First-principles data

1. In3S4 (Fd-3m): DFT (r2SCAN) E_form -0.70 eV atom⁻¹
2. CsRb2Ag3AsP (R3m): PET-OMat-S (machine-learned potential) E_form -0.35 eV atom⁻¹
3. Ba2Sr2PBr5 (Immm): OFR2 (remark: doubtful: it includes the strain energy of another functional's geometry) E_form -2.19 eV atom⁻¹
4. orthorhombic AGSe: DFT (r2SCAN) E_form -0.54 eV atom⁻¹ [lab value: AgGaSe2 (I-42d): formation enthalpy = -239.4 kJ/mol, or -0.6203 eV/atom (298 K, EMF)]
5. Ba2HfSe4 (P2_1/m): hybrid DFT (HSE06) E_form -1.93 eV atom⁻¹
6. bismuth selenochloride (BiSeCl) (Pnma): DFT (r2SCAN) E_form -0.76 eV atom⁻¹
7. HfTaNb6 (Amm2): PET-OMat-S (machine-learned potential) E_form 0.03 eV atom⁻¹
8. Ta2WVS8 (Pmm2): SOGGA (remark: doubtful: it includes the strain energy of another functional's geometry) E_form -1.00 eV atom⁻¹
9. ScTi3Co2Ni6 (Cm): hybrid DFT (HSE06) (remark: doubtful: it includes the strain energy of another functional's geometry) E_form -0.14 eV atom⁻¹
10. TaNb3Ni4 (I4mm): DFT (PBEsol) E_form -0.18 eV atom⁻¹
11. BaZn2SiGeO7 (P2_1/m): MACE-MPA-0 (machine-learned potential) E_form -2.32 eV atom⁻¹
12. Ta2CoRu3 (R-3m): OFR2 (remark: doubtful: it includes the strain energy of another functional's geometry) E_form -0.09 eV atom⁻¹
13. Co6Pd3PtNi6 (Fmm2): PET-OMat-S (machine-learned potential) E_form 0.02 eV atom⁻¹
14. calcium ruthenium trioxide (CaRuO3) (Cmcm): optB88-vdW E_form -2.21 eV atom⁻¹
15. BaPt2AsSb (P2_1/m): DFT (PBEsol) E_form -0.84 eV atom⁻¹
16. Sr2La6LiMg3 (I4mm): mBEEF (remark: doubtful: it includes the strain energy of another functional's geometry) E_form 0.01 eV atom⁻¹
17. YLuCu2C2 (Fmmm): DFT (PBEsol) E_form -0.19 eV atom⁻¹
18. La3Pt3InGa2 (Amm2): DFT (PBEsol) E_form -1.00 eV atom⁻¹
19. TaNb2Ge2 (P4/mbm): DFT (r2SCAN) E_form -0.46 eV atom⁻¹
20. La2FeMoCu2Al10 (C2): hybrid DFT (HSE06) (remark: doubtful: it includes the strain energy of another functional's geometry) E_form -0.29 eV atom⁻¹
21. Cu2Sn3 (P6_3/mmc): hybrid DFT (HSE06) (remark: doubtful: it includes the strain energy of another functional's geometry) E_form 0.04 eV atom⁻¹
22. Co3PtNi3 (P63/m): MACE-MPA-0 (machine-learned potential) E_form -0.02 eV atom⁻¹
23. ordered Mg2PdGa0.5Al0.5 (P-6m2): BEEF-vdW (remark: doubtful: it includes the strain energy of another functional's geometry) E_form -0.45 eV atom⁻¹
24. Ag2HgBr4 (I-4): DFT-LDA E_form -0.57 eV atom⁻¹
25. CuSbS2 (C2/c): SOGGA (remark: doubtful: it includes the strain energy of another functional's geometry) E_form -0.15 eV atom⁻¹ [lab value: CuSbS2 (Pnma): formation enthalpy = -0.3288 eV/atom (powder, 298 K, EMF with a Cu+ solid electrolyte)]
26. PbGe2Se3 (Cmcm): hybrid DFT (HSE06) E_form -0.15 eV atom⁻¹
27. SrS3 (Aea2): DFT-LDA (remark: doubtful: it includes the strain energy of another functional's geometry) E_form -1.18 eV atom⁻¹
28. ordered In0.4Ga0.2Al0.4Sb (I-4m2): DFT (PBEsol) E_form -0.08 eV atom⁻¹
29. Sc5Pt4Zn (P4/mmm): DFT (PBEsol) E_form -1.05 eV atom⁻¹
30. CaSn2Br6 (C2/m): DFT-LDA (remark: doubtful: it includes the strain energy of another functional's geometry) E_form -1.45 eV atom⁻¹
31. Pb4SnSe2Te3 (I4mm): DFT (PBEsol) E_form -0.40 eV atom⁻¹
32. CaPtSi (P21/c): PET-MAD-S 1.6 (machine-learned potential) E_form -1.04 eV atom⁻¹